Computed values

| Formula | Space group | Case | lab value | Functional | Remark | Result |
|---|---|---|---|---|---|---|
| NbWS4 | P-6m2 | (0001) biaxial strain, ε = +1% | - | LDA+SOC | - | density of states within about 0.2 eV of the Fermi level 0.436 states/eV per atom |
| gamma-GaSe | R3m | - | band gap = 2.0 eV | GW (G0W0 from PBE) | - | calculated smallest direct gap 1.958 eV |
| Li2LuInO4 | I-4m2 | - | - | SevenNet-l3i5 (machine-learned potential) | without LO-TO splitting | highest zone-center phonon 502 cm⁻¹ |
| Mg5Zn2O7 | C2/m | - | - | rigid-ion Morse (force field) | without LO-TO splitting | highest zone-center phonon 682 cm⁻¹ |